wurtzite BeO (P63mc) by DFT-HSE06 => theoretical energy band gap 9.62 eV [experimental value: band gap = 10.6 eV]
monoclinic Zr2NiS4 (Cm) by DFT-HSE06 => theoretical energy band gap 0.80 eV
ZnTe by DD-r2SCANH => theoretical energy band gap 2.50 eV [experimental value: band gap = 2.26 eV (bulk)]
rhombohedral ordered Cd0.8Hg0.2S0.2Se0.8 (R3m), +1.6% biaxial strain in the (0001) plane by SOGGA (remark: doubtful: the gap is so narrow that the bands may be crossed or inverted) => theoretical energy band gap 0.08 eV
Sc7InN8 (I4/mmm) by DFT-HSE06 => theoretical energy band gap 1.18 eV
orthorhombic TaP2 (Immm) by HSEsol => theoretical energy band gap 0.00 eV
tetragonal Hf2MoIn (P4/mmm) by optB86b-vdW => theoretical energy band gap 0.00 eV
cubic Hg3Te2Cl2 (I213) by DFT-HSE06 => theoretical energy band gap 2.95 eV [experimental value: band gap = 3.0 eV]
rhombohedral MgSc2Se4 (R-3m) by M06-SX => theoretical energy band gap 2.67 eV [experimental value: MgSc2Se4 (Fd-3m): optical gap = 2.3 eV (a weak edge, below a stronger one near 2.8 eV, at 295 K, from a Tauc plot of absorption, on a powder)]
rhombohedral ordered In0.25Ga0.25Al0.5N (R-3m) by rev-vdW-DF2 => theoretical energy band gap 2.07 eV
tetragonal W3Si4 (I4/mmm), +3.38% shear strain between [110] and [001] by DFT-PBEsol => theoretical energy band gap 0.00 eV
rhombohedral KLi2Bi (R-3m) by r2SCAN0 => theoretical energy band gap 1.56 eV
cubic IrRhZnSn (F-43m), on the lattice of IrRhZnGa by DFT-HSE06 => theoretical energy band gap 0.00 eV
Mg3STe2 (P-3m1) by DD-r2SCANH => theoretical energy band gap 1.64 eV
GaB2N2As (P3m1) by rVV10 => theoretical energy band gap 0.00 eV
SrAuSi (P-6m2) by HSEsol => theoretical energy band gap 0.00 eV
trigonal Co2Ga2Ge (P-3m1) by TM (remark: doubtful: the cell isn't fully relaxed) => theoretical energy band gap 0.00 eV
Co4Ir2Ni3 (C2/m) by DFT-r2SCAN => theoretical energy band gap 0.00 eV
orthorhombic ordered InAs0.4Sb0.6 (Imm2), -4.5% biaxial strain in the (001) plane, other dimensions held by DFT-r2SCAN (remark: doubtful: the gap is so narrow that the bands may be crossed or inverted) => theoretical energy band gap 0.09 eV [experimental value: unstrained InAs0.4Sb0.6 (alloy, F-43m): optical gap = 0.1 eV (298 K, approximate composition of gap minimum; may be raised by Moss-Burstein shift, optical absorption)]
CoBi2O6 (P-31m), +2.4% uniaxial strain along [0001] by DFT-HSE06 (remark: doubtful) => theoretical energy band gap 1.14 eV
In2B2As3Sb (Cm) by OFR2 => theoretical energy band gap 0.00 eV
RbCd4P2As (R-3m), +1.5% biaxial strain in the (0001) plane by r2SCANh => theoretical energy band gap 0.63 eV
Nb3CuAg (I4mm) by DFT-HSE06 => theoretical energy band gap 0.00 eV
C11b MoGe2 by DFT-HSE06 => theoretical energy band gap 0.00 eV [experimental value: MoGe2 (phase not stated): band gap = 0 eV (metallic, no gap)]
tetragonal LaAg2Al2 (I4/mmm), +3% uniaxial strain along [110] by vdW-DF3-opt2 => theoretical energy band gap 0.00 eV
tetragonal Co2HfSi2 (I4/mmm), +2.4% shear strain between [100] and [001] by DFT-PBEsol => theoretical energy band gap 0.00 eV
Ba4Ge2SeS7 (P1) by PBEsol+D3(BJ) => theoretical energy band gap 2.28 eV
tetragonal HfNb2N (P4/nmm) by OFR2 => theoretical energy band gap 0.00 eV
tetragonal TaNbAl (I4mm) by HSE12s => theoretical energy band gap 0.00 eV
monoclinic Li2ScBiTe4 (P2/m) by DFT-PBEsol => theoretical energy band gap 1.03 eV
tetragonal NaTaN2 (I-42d) by DD-r2SCANH => theoretical energy band gap 4.20 eV
ordered chalcopyrite ZnSnP2 by WC => theoretical energy band gap 0.74 eV [experimental value: band gap = 1.45 eV (chalcopyrite)]